Simulation summary

At the r²SCAN0 level, Y2ScInN4 (C2/m) (-1.2% uniaxial strain along [001]) shows a computed smallest direct gap of 3.377 eV.
At the MS2 level, NaGe (Fd-3m) (remark: doubtful: it includes the strain energy of another functional's geometry) shows a formation energy of 0.08 eV/atom.
At the r²SCAN+rVV10 level, Ga₄TeSe₃ (No. 156) (-0.5% biaxial strain in the (0001) plane) shows a computed band gap of 0.95 eV.
According to PBE+D3(BJ), Ag6AlBi (Pmm2) (+1.5% uniaxial strain along [010]) has a density of states within about 0.2 eV of the Fermi level of 0.290 states/eV per atom.
According to PBE+U, Rb3Cr2F9 (P63/mmc) has a lattice constant a of 6.111 Å and a lattice constant c of 15.14 Å.
At the r2SCAN level, Si₇Ge₃Sn₄ (No. 44) (+0.5% uniaxial strain along [010]) shows a density of states within about 0.4 eV of the Fermi level of 0.062 states/eV per atom, an energy relative to the unstrained cell of 0.213 meV/atom and a uniaxial stress, positive in tension of 0.608 GPa.
According to LDA, monoclinic NiP2 (C2/c) has a volume of 13.8 Å³/atom. As measured, it has a volume of 14.50 Å³/atom (diffraction).
At the r2SCAN level, fluorite-type LuH2 (Fm-3m) shows an elastic constant C44 of 87.85 GPa, a Poisson's ratio (Hill average) of 0.204, a longitudinal speed of sound in a polycrystal of 4.601 km/s, a transverse speed of sound in a polycrystal of 2.805 km/s and an elastic Debye temperature of 421.6 K. Experiment gives it a Debye temperature of 361 K.
At the r2SCAN level, Rb₃Bi (No. 194) (on the lattice of Cs3Bi) shows a computed band gap of 0.00 eV.
At the PBEsol level, trigonal Te (-2% biaxial strain in the (0001) plane) shows a computed band gap of 0.00 eV. Experiment gives unstrained Te (P3121) a band gap of 0.32 eV (300 K, direct).
According to MACE-MPA-0+D3(BJ) (machine-learned potential), SrAl₂SnO₆ (No. 121) (remark: without LO-TO splitting) has a highest zone-center phonon frequency of 732 cm-1.
According to PBE+D3(BJ), WMoSSe₃ (No. 156) (+2% uniaxial strain along [11-20], other dimensions held) has a mean electron effective mass of 0.73 m_e.
At the SevenNet-l3i5 (machine-learned potential) level, SrSnF₄ (No. 166) shows a bulk modulus of 68 GPa.
According to GFN1-xTB (tight binding), WMoSe₄ (No. 187) (+1.2% biaxial strain in the (0001) plane) (remark: without LO-TO splitting) has a highest zone-center phonon frequency of 300 cm-1.
According to PBEsol, KFeO2 (Fd-3m) (remark: not the ground state) has a formation energy of -1.17 eV/atom. When KFeO2 (Pbca) is measured, the formation enthalpy is -691 kJ/mol (298 K, thermochemical tables).
At the PBE level, TiNbCGe (No. 160) shows a density of states within about 0.2 eV of the Fermi level of 0.568 states/eV per atom and a mean Fermi velocity of 4.319 10⁵ m/s.
At the PBEsol level, α-Zr (at 2 GPa) shows a resistivity times mean free path, ρλ (along c) of 9.175 10⁻¹⁶ Ω m².
According to PBEsol, CoAgSn2 (Pmn21) has a formation energy of 0.04 eV/atom.
According to r2SCAN, zinc blende CdS (No. 216) has a computed band gap of 1.53 eV. As measured, it has a band gap of 2.42 eV (sphalerite, 298 K).
At the PBE level, TiVO₄ (No. 119) (started as F222) shows a density of states within about 0.2 eV of the Fermi level of 0.548 states/eV per atom, a spin polarisation near the Fermi level of 95.44 %, a largest spin moment on one atom of 0.978 μB and an energy relative to the I-4m2 structure of 0.00 meV/atom.
According to MACE-MPA-0 (machine-learned potential), GeSi₃C₃Sn (No. 156) (+1% uniaxial strain along [1-100]) (remark: doubtful: it relaxed to a cell whose proportions differ from the given one's by over 8%) has an energy relative to the unstrained cell of 0.553 meV/atom and a uniaxial stress, positive in tension of 1.246 GPa.
According to PBE, In₄GaP₂Sb₃ (No. 160) has a volume of 31.0 Å³/atom.
At the r2SCAN level, Ti₂WPtSi₄ (No. 6) (remark: doubtful: it includes the strain energy of another functional's geometry) shows a formation energy of -0.42 eV/atom.
At the r2SCAN level, YSc₃In₃N₇ (No. 160) shows a computed band gap of 1.45 eV.